* Cu5Zn8 [I-43m], (001) biaxial strain, ε = +1%: PBE calculated density 7.862 g/cm³, mean nearest-neighbor separation 2.553 angstrom, shortest Cu–neighbor distance in the first coordination shell 2.543 angstrom, d_max from Cu to its first coordination shell 2.857 angstrom, out-of-plane strain normal to (001) -0.675 %
* BiSb3SeTe5 [Cm], (010) biaxial strain, ε = +2.4%: PBE+D3(BJ) d_max from Sb to its first coordination shell 3.253 angstrom, out-of-plane strain normal to (010) -1.309 %
* Zr2SnPtS8 [C2/c]: PBE average volume per atom 23.2 Å³/atom
* TlFeTiO4 [Pnma]: PBE+U unit-cell parameter a 9.689 angstrom, length of lattice vector b 2.982 angstrom, unit-cell parameter c 12.80 angstrom
* MgCd3Cu2O6 [P3m1], ε_biax = +1.6% in the (0001) plane, all other strains zero: PET-OMat-S (machine-learned potential) total energy per atom referenced to zero strain 4.592 meV per atom, average in-plane stress (tensile positive) 3.184 GPa
* Pt8Ge3Si5 [Pm], (001) biaxial strain, ε = +0.5%: PET-MAD-S 1.6 (machine-learned potential) total energy per atom referenced to zero strain 0.597 meV per atom, average in-plane stress (tensile positive) 1.122 GPa
* P2OTe2 [P4/nmm]: PBE+D3(BJ) (remark: doubtful) DOS within ~0.2 eV of EF 0.181 states/eV per atom
* RbNaBeF4 [P63], on the lattice of KNaBeF4: MS2 conduction-band effective mass 0.62 mₑ
* Li6SiWTe8 [P-42m], (001) biaxial strain, ε = -0.8%: PBE total energy per atom referenced to zero strain 0.261 meV per atom, average in-plane stress (tensile positive) -0.144 GPa
* Na2In2GeS6 [Cc], -0.8% uniaxial strain along [001]: HSE06@PBE computed bandgap energy 3.34 eV; vs experiment: unstrained Na2In2GeS6 (Cc): band gap = 3.17 eV (powder, 298 K, UV-vis diffuse reflectance)
* Th2Cu [I4/mcm]: MACE-MPA-0 (machine-learned potential) average volume per atom 26.1 Å³/atom; vs experiment: volume = 26.00 Å³/atom (diffraction)
* YAl3N4 [Pm-3m], cell parameters taken from ScAl3N4: GW (G0W0@PBE) computed minimum direct energy gap 2.718 eV
* hexagonal lanthanum(III) oxide, (0001) biaxial strain, ε = -2%: HSE06@PBE computed minimum direct energy gap 5.817 eV; vs experiment: La2O3 (C-form, Ia-3): optical gap = 5.6 eV (film, onset of strong absorption, UV absorption edge)
* TiMoSi4 [Amm2]: RPBE DOS within ~0.2 eV of EF 0.586 states/eV per atom
* ZrNbSi2 [Pmc2_1]: MACE-MPA-0 (machine-learned potential) (remark: without LO-TO splitting) maximum zone-center phonon frequency (no LO-TO splitting) 385 cm-1
* CdGeCl6, sheet: r2SCAN+rVV10 ionization potential (IP) 8.06 eV
* CsAgF3 [I4/mcm], (100) biaxial strain, ε = -3.6%: PBE DOS within ~0.2 eV of EF 0.202 states/eV per atom, total energy per atom referenced to zero strain 13.13 meV per atom, average in-plane stress (tensile positive) -3.188 GPa
* Nb2CN [Imm2]: vdW-DF-cx computed bandgap energy 0.00 eV
* TaWN2 [P3m1], (11-20) biaxial strain, ε = +1%: PBE DOS within ~0.2 eV of EF 0.797 states/eV per atom, mean Fermi speed 2.618 10⁵ m/s, total energy per atom referenced to zero strain 2.902 meV per atom, average in-plane stress (tensile positive) 3.567 GPa
* ZrHf3O8 [P-4m2]: MACE-MPA-0 (machine-learned potential) average volume per atom 14.4 Å³/atom
* WMoTe4, 2D form, +1.2% equibiaxial in-plane strain: CHGNet 0.3.0 (machine-learned potential) total energy per atom referenced to zero strain 2.138 meV per atom, average in-plane stress σ2D (+ tensile, − compressive) 0.657 N/m
* La2Y2Sc2O9 [P3m1], on the lattice of La2Y2Lu2O9: r2SCAN conduction-band effective mass 1.55 mₑ
* MnFe2Pd3 [P4/mmm]: PBEsol computed bandgap energy 0.00 eV
* double perovskite Ba2ZnMoO6, pressurized to 12 GPa: PBEsol computed bandgap energy 2.07 eV